At the DFT-PBEsol level, tetragonal N2 Sr2 Zn1 [I4/mmm] (20 GPa) (remark: without LO-TO splitting) shows a highest phonon wavenumber at q = 0 (without LO–TO splitting) of 755 cm^-1.

According to DFT (LDA), hexagonal AlI (aluminum(I) iodide) [P63/mmc] has a theoretical energy band gap of 0.00 eV.

According to DFT-r2SCAN, rock-salt lithium fluoride (under uniaxial strain of +1% in the [001] direction) has a strain energy of 0.191 meV atom⁻¹ and a uniaxial tensile stress (negative in compression) of 1.181 GPa.

According to DFT-PBE, cubic BeTe (beryllium telluride) [F-43m] (biaxially strained by +1.5% in the (001) plane) has a theoretical smallest valence-to-conduction band gap at the same k-point of 3.489 eV. Measurements on unstrained BeTe (F-43m) find a smallest direct gap of 4.2 eV.

According to PET-OMAD-S (machine-learned potential), InGa2P3 [I-4m2] has a C44 of 47.59 GPa, a ν (Hill average) of 0.284, a Vickers hardness (empirical model) of 5.520 GPa, an aggregate compressional wave velocity VP of 5.243 km/s, a shear sound speed (polycrystalline) of 2.880 km/s and a Debye temperature derived from elastic moduli of 342.1 K.

According to PET-OMat-S (machine-learned potential), tetragonal LaAlGe (lanthanum aluminum germanide) [I41md] (1 GPa) has a mean atomic volume of 23.3 Å3/atom. In experiments on LaAlGe (I41md) at ambient pressure, the volume is 23.23 Å³/atom (diffraction).

According to PET-OMat-S (machine-learned potential), trigonal Mo2 Ta1 [P-3m1] has a Voigt–Reuss–Hill shear modulus of 87.22 GPa, an E_Hill of 232.5 GPa, a C11 of 348.8 GPa, a C12 of 171.4 GPa, a C13 of 184.1 GPa and a C33 of 309.3 GPa.

At the LAK level, C49-titanium disilicide shows a mean atomic volume of 14.3 Å3/atom. In the lab, TiSi2 (Fddd) shows a volume of 14.14 Å³/atom (diffraction).

According to DFT-r2SCAN, Cu3Au-type HfIr3 (+2.4% biaxial strain in (001), no Poisson relaxation) (remark: without LO-TO splitting) has a highest phonon wavenumber at q = 0 (without LO–TO splitting) of 153 cm^-1.

According to PET-OMAD-S (machine-learned potential), delta-tungsten monocarbide has a bulk modulus of 369 GPa. In experiments on it, the bulk modulus is 439 GPa (hexagonal).

At the DFT (LDA) level, hexagonal niobium diboride (under uniaxial strain of -1% in the [11-20] direction) shows an electronic density of states near the Fermi level (within about 0.2 eV) of 0.342 states/eV per atom and a Fermi velocity averaged over the Fermi surface of 8.237 10⁵ m/s.

At the GW (G₀W₀@PBEsol) level, hexagonal cadmium(II) selenide shows a theoretical energy band gap of 1.27 eV. Experiment gives it a band gap of 1.8 eV (0 K).